Calculations on Hf₆C₅As₂ (#166) with r2SCAN+rVV10 yield a volume of 14.8 Å³/atom. Calculations on niobia (#92) with r2SCAN meta-GGA yield a volume of 14.0 Å³/atom. Experiment gives Nb2O5 (C2/c) a volume of 11.91 Å³/atom (diffraction). Calculations on W₇VTiCsSi₁₈N₃₆ (#187) with r2SCAN meta-GGA yield a volume of 13.3 Å³/atom. With r2SCAN+rVV10, we obtain for AlNaTe₂ (#140) a volume of 28.7 Å³/atom. Calculations on Al₃Li (#139) with r2SCAN meta-GGA yield a volume of 16.1 Å³/atom. With r2SCAN meta-GGA, we obtain for Pd3Al (Pm-3m) a volume of 14.5 Å³/atom. With r2SCAN+rVV10, we obtain for orthorhombic caesium lead bromide a volume of 39.1 Å³/atom. In experiments on it, the volume is 39.66 Å³/atom (293 K, diffraction). With r2SCAN+rVV10, we obtain for Ca(OTf)2 (#148) a volume of 14.5 Å³/atom. With r2SCAN meta-GGA, we obtain for gallium orthotantalate (#109) a volume of 10.8 Å³/atom. With r2SCAN meta-GGA, we obtain for Mn₅As₄ (#215) a volume of 17.9 Å³/atom. With r2SCAN meta-GGA, we obtain for BaSr(O2)2 (C2/m) a volume of 15.7 Å³/atom. Calculations on Sr3Ge2As4 (C2/c) with r2SCAN meta-GGA yield a volume of 27.5 Å³/atom. When Sr3Ge2As4 (P21/c) is measured, the volume is 27.21 Å³/atom (diffraction).